Simulation summary

* rhombohedral Y2ZnAlSiAsO2 [R3m, #160]: HSE06 smallest vertical energy difference, up to 5 eV, between the electron band and the next band near the conduction band edge in HSE06 0.67 eV, limited electron density-of-states effective mass (HSE06) 1.05 m₀
* Pb3MgSe2S2 [I4/mmm]: G₀W₀@HSE06 with spin-orbit coupling signed inversion gap at the G0W0 level (negative when bands are inverted) 0.52 eV, class margin from G₀W₀ quasiparticle energies 0.52 eV
* TlCuO [P21/m]: r2SCAN+U ΔH_f -0.6 eV/atom
* monoclinic Zn13Sb10 [C2, #5], temperature: 600, bands: hse06, carriers: holes, doping: 19: phonons at Γ and the response to a field (r2SCAN) ε_s (AMSET input) 38.3, effective POP energy 13 meV
* cubic Ca7YPd8 [Pm-3m, #221]: r2SCAN, harmonic lowest Γ-point optical phonon frequency (r2SCAN, negative if imaginary) 41 cm-1, highest Γ-point phonon frequency without LO-TO splitting (r2SCAN) 243 cm-1, softest cell-doubling zone-boundary phonon in r2SCAN (imaginary frequencies given as negative) 38 cm-1, largest-magnitude imaginary frequency in the r2SCAN phonon spectrum (shown as negative, 0 if none) 0 cm-1, maximum phonon frequency (r2SCAN) 243 cm-1, mode-averaged phonon frequency ω_avg from the r2SCAN meta-GGA 119 cm-1
* ZB indium arsenide, (311) slab: r2SCAN+rVV10 γ_surf 0.8 J m⁻²; vs measured: InAs (F-43m): surface energy 0.43 J/m² (single crystal, (110) face, indentation)
* tetragonal CuAg2Au3 [P4/mmm, #123]: r2SCAN ΔH_f -0.1 eV/atom
* orthorhombic K3NaMg2Si2O8 [Pca21, #29], temperature: 300: Boltzmann equation in r2SCAN+rVV10 r2SCAN BTE mode-averaged phonon linewidth normalized by frequency at 300 K 7.30 %, off-diagonal share of the lattice thermal conductivity at 300 K from r2SCAN Boltzmann transport 77.00 %
* cubic Na3SbTe3 [P213, #198]: r2SCAN+rVV10 calculated smallest valence-to-conduction band separation at the same k-point 1.78 eV
* orthorhombic Lu2ScO3 [Pmmn, #59], spin-orbit: if heavy: the Boltzmann equation for a metal (on r2SCAN's electron-phonon coupling, with PBEsol's spin-orbit correction) phonon contribution to the electrical resistivity at 300 K 49.64 μΩ-cm, minimum over directions of the phonon-limited resistivity ρ at 300 K (r2SCAN, with SOC correction if any) 30.51 μΩ-cm, r2SCAN electrical resistivity anisotropy ratio (max/min, including any SOC correction) 3.33, electron λ_mfp (300 K, r2SCAN, any SOC correction applied) 7.7 nm, Drude relaxation time at 300 K (r2SCAN, with any spin-orbit correction) 18.5 fs, line resistivity at 8 nm linewidth and 300 K (square cross-section, r2SCAN with any spin-orbit coupling correction) 54.9 μΩ-cm
* monoclinic Rb4Re2O9 [C2, #5], ISPIN = 1: r2SCAN0 calculated smallest valence-to-conduction band separation at the same k-point 5.11 eV, ρ 5.16 g/cc
* cubic Rb3Bi4O12 [Im-3m, #229]: r2SCAN, from the Fermi surface directionally averaged Drude plasma energy 2.36 eV
* hexagonal NdN (neodymium nitride) [P63mc, #186]: r2SCAN average volume per atom 20 Å³ per atom; vs measured: NdN (Fm-3m): volume 16.58 Å³/atom (diffraction)
* rhombohedral SrAl2Ge2As2 [R-3m, #166]: HSE06 calculated band gap 0.5 eV
* tetragonal Ag2CdSiTe4 [I-42m, #121], temperature: 300: Boltzmann equation in PET-MAD, on a structure that the potential relaxed and DFT didn't fractional contribution of the wave-like channel to κ_ph at T = 300 K from the BTE using a machine-learning potential (MLP) 6.30 %, 4-phonon scattering normalised by total scattering for heat-transporting modes at 300 K (phonon Boltzmann equation, MLFF) 20.2 %, phonon mean-free-path at a normalised accumulated thermal conductivity of 0.5 at 300 K (Peierls–Boltzmann equation, ML interatomic potential) 64.8 nm, phonon thermal conductivity along a at 300 K from the BTE with MLIP force constants 1.37 W/m-K, MLIP-based phonon thermal conductivity in the b direction at 300 K from Boltzmann transport theory 1.37 W/m-K, c-axis lattice thermal conductivity at 300 K from the Boltzmann transport equation with a machine-learned potential 1.26 W/m-K
* monoclinic Zr2TiS3Cl3 [P2/c, #13]: r2SCAN+rVV10 average volume per atom 22 Å³ per atom
* double perovskite Cs2InSbCl6: rev-vdW-DF2 ΔH_f -1.5 eV/atom
* gamma-CuI [F-43m]: HSE06 calculated band gap 2.7 eV; vs measured: band gap 3.12 eV
* hexagonal Cu2V2Te3 [P63/mmc, #194]: r2SCAN ΔH_f -0.3 eV/atom
* rhombohedral NaNbO3 (sodium niobate) [R3c, #161]: PBEsol average volume per atom 12 Å³ per atom; vs measured: volume 11.93 Å³/atom (84 K, diffraction)
* Mg3As2 [I41/acd]: HSE06 calculated smallest valence-to-conduction band separation at the same k-point 1.93 eV; vs measured: Mg3As2 (cubic, Ia-3): band gap 2.6 eV
* monoclinic LiBaV2Si4O12 [P21/m, #11]: r2SCAN+U total magnetic moment per atom 0.0 Bohr magnetons per atom
* monoclinic LiMg2Sc2AsS4 [C2/m, #12], (31-2) slab: r2SCAN+rVV10 γ_surf 0.6 J m⁻²
* cubic NaSr3Ta4O12 [Im-3, #204], (301) slab: r2SCAN γ_surf 1.2 J m⁻²